Calculated properties

Within r2SCAN+rVV10, Sc3Co2In4 [#174] is found to have an incompressibility of 93 GPa. Within r2SCANh, AgAlTe2 [#122] is found to have a calculated smallest direct band-gap energy Eg,dir of 2.25 eV, a calculated Eg^SOC of 2.07 eV, a calculated density of 5.29 g/cm³ and an E_compound − E_competing phases of -55 meV per atom. Experimentally, AgAlTe2 (I-42d) has a band gap of 2.2 eV (chalcopyrite) and a band gap of 2.27 eV (chalcopyrite, 300 K). Within r2SCAN, a (112)-oriented Nb2SbO6F surface [#74] (remark: perhaps lowered by a distortion) is found to have a surface energy of 0.23 J/m2. Within r2SCAN+rVV10, for the best-conducting or the mean polarisation, TiTa2Mo [#216] (remark: above a zero of ε1 at 2.03 eV that is too damped to count) is found to have a first plasmon energy Ep (best-conducting or mean polarisation) of 14.59 eV. Within r2SCAN, the (11-20) surface of Cu3Mg2SbO6 [R-3c] is found to have a surface energy of 1.10 J/m2. Within PBEsol against the same mixture relaxed again, PtSbS [#198] (compare: mixture) is found to have a ΔE vs. competing-phase mixture (PBEsol) of -6 meV per atom. Within r2SCAN, MgHgSe2 [#31] is found to have a ΔHf of -0.85 eV atom⁻¹. Within r2SCAN, KNbWO6 [#46] is found to have a magnetic moment per atom of 0.00 Bohr magnetons per atom. Within r2SCAN+rVV10, Sr2SCl2 [#164] is found to have a κph,a (300 K, r2SCAN BTE) of 1.46 W/m·K, a r2SCAN lattice thermal conductivity κL in the b direction at 300 K from the phonon Boltzmann equation of 1.46 W/m·K, a r2SCAN BTE lattice thermal conductivity along c at 300 K of 1.33 W/m·K, a thermal-conductivity-weighted median phonon mean free path at 300 K from r2SCAN BTE calculations of 5.9 nm, an isotope-pure κph at T = 300 K, averaged over directions (BTE, r2SCAN) of 1.42 W/m·K and a four-phonon contribution to the total scattering rate of heat-carrying phonons at 300 K (BTE, r2SCAN) of 12.3 %. AgMgGaTe3 [#8] was studied in HSE06, where its calculated smallest direct band-gap energy Eg,dir equals 1.09 eV and its calculated Eg^SOC equals 0.97 eV. Within r2SCAN, layered hexagonal MgMoN2 is found to have a r2SCAN-calculated ε_inf of 11.17. Zr8O2N3 [R-3m] (temperature: 300) was studied in r2SCAN (remark: without scattering by electrons; metallic, and in good metals electrons carry most of the heat; the lattice part leaves out scattering by electrons, so may be too high), where its κL along the highest-κ direction at 300 K (r2SCAN, BTE) equals 19.20 W/m·K, its isotope-pure κph at T = 300 K, averaged over directions (BTE, r2SCAN) equals 18.48 W/m·K, its κph,a (300 K, r2SCAN BTE) equals 19.20 W/m·K, its r2SCAN lattice thermal conductivity κL in the b direction at 300 K from the phonon Boltzmann equation equals 19.20 W/m·K and its r2SCAN BTE lattice thermal conductivity along c at 300 K equals 12.15 W/m·K. Y2In2Se [#166] was studied in r2SCAN, for the best-conducting or the mean polarisation (remark: above a zero of ε1 at 5.38 eV that is too damped to count), where its first plasmon energy Ep (best-conducting or mean polarisation) equals 12.23 eV. Within r2SCAN, Zr8Sn4CN3 [#164] is found to have a calculated Eg of 0.00 eV. Ca2SnO4 [#55] was studied in r2SCAN, where its r2SCAN-calculated ε_inf equals 3.66. PrCoGe [P4/nmm] was studied in Meep, on r2SCAN, where its polarization extinction ratio (PER) of the wire grid at 193 nm equals 20.5 dB and its wire-grid transmission for the passed polarisation at 193 nm equals 31 %. Within Boltzmann equation in r2SCAN+rVV10, Zn2BeO3 [#44] is found to have a fraction of the phonon thermal conductivity carried by interband tunneling at 300 K (r2SCAN BTE) of 0.71 %, a ratio of maximum to minimum directional lattice thermal conductivity at 300 K from the Boltzmann transport equation with the r2SCAN functional of 1.21, a lattice thermal conductivity along the least conductive direction at 300 K (BTE, r2SCAN) of 22.34 W/m·K, a mean relative phonon linewidth at 300 K (BTE, r2SCAN) of 0.94 % and an average lattice thermal conductivity at 300 K (r2SCAN+rVV10) of 24.1 W/m·K. KHfTe2 [#166] (NSP calculation) was studied in r2SCAN+rVV10, where its calculated density equals 6.46 g/cm³, its cohesive energy equals 4.20 eV atom⁻¹ and its electronic density of states at the Fermi level N(EF) equals 0.498 per eV per atom. Within r2SCAN, ZrGeSi [Cmcm] is found to have a spin polarization of the current (negative for minority spin) of 0.00 %, a ħω_p (minimum over directions) of 2.06 eV, a maximum directional plasma frequency ωp,max of 3.91 eV, a ρλ product of 29.7 10⁻¹⁶ Ω m², a ρ × λ (best axis) of 22.6 10⁻¹⁶ Ω m² and a highest ρλ among the transport axes of 60.5 10⁻¹⁶ Ω m². Within r2SCAN, Mg2Pd5Sn [#55] is found to have a mean interband contribution to Im ε between 800 and 2500 nm of 46.6, a mean absorption cross section per unit volume of a small sphere in water at wavelengths from 700 to 1350 nm of 3.3 μm² per μm³ and a mean absorption cross section per unit volume of a small sphere in water at wavelengths from 400 to 700 nm of 19.6 μm² per μm³. CaZrSi2O7 [C2] was studied in r2SCAN+rVV10, where its volume per atom equals 12.3 Å3/atom. In experiments on it, the volume is 12.38 Å³/atom (diffraction). Within Boltzmann equation in r2SCAN+U, Mn2FeWO6 [#1] (remark: without scattering by spins) is found to have a r2SCAN+U Boltzmann-transport phonon thermal conductivity anisotropy factor (highest/lowest direction) at T = 300 K of 1.23, a smallest principal value of the lattice thermal conductivity tensor at 300 K from the Boltzmann transport equation with r²SCAN+U of 2.93 W/m·K and an isotropically averaged lattice contribution to the thermal conductivity at 300 K (DFT+U, r2SCAN functional) of 3.20 W/m·K. In2TeS2 [#109] was studied in DD-RSH-CAM with spin-orbit coupling, where its calculated Eg equals 2.90 eV. Within r2SCAN, AgAu5Si [P4/mmm] is found to have an energy width of the hyperbolic regime of 0.00 eV, a C* value in CIELAB colour space of 13, a perceptual lightness L* of 88, an a* of 1, a CIE 1976 colour parameter b* of 13 and a minimum ħω_p over polarizations of 7.21 eV. Within r2SCAN, Pr2ZnBi4 [#115] is found to have an incompressibility of 56 GPa. K2MnCr2S6 [C2/m] was studied in r2SCAN (remark: the magnetic order is undecided), where its maximum local moment m_max equals 3.17 μB, its Js equals 0.44 T and its energy gain of the FM state over the most stable alternative spin configuration equals 0.0 meV per magnetic atom. NbPd7 [I4/mmm] was studied in isotropic Eliashberg theory in r2SCAN, where its superconducting Tc within the isotropic approximation to Eliashberg theory equals 0.0 K. Within r2SCAN, ZrTiN2 [#123] is found to have a minimum eigenvalue of the electron-phonon resistivity tensor ρe-ph at 300 K of 22.09 μΩ cm. Within HSE06+D3, Cd5TeS4 [#82] is found to have a calculated Eg of 1.97 eV. Experimentally, CdS0.8Te0.2 (alloy) has an optical gap of 2.0 eV (film, direct allowed transition, Tauc plot). wurtzite-stannite Cu2CdGeS4 was studied in BSE on r2SCAN, where its S K-edge XLD equals 0.22 Mb and its BSE depth of the lowest-energy S K-edge XAS peak below the CBM equals 0.3 eV. Within r2SCAN, HfZr2N4 [Pnma] is found to have a ΔHf of -1.84 eV atom⁻¹. Within HSE06, on the structure from r2SCAN+U, Ba2MnO3 [#15] is found to have an electronic part of the relative permittivity (εel) of 4.01.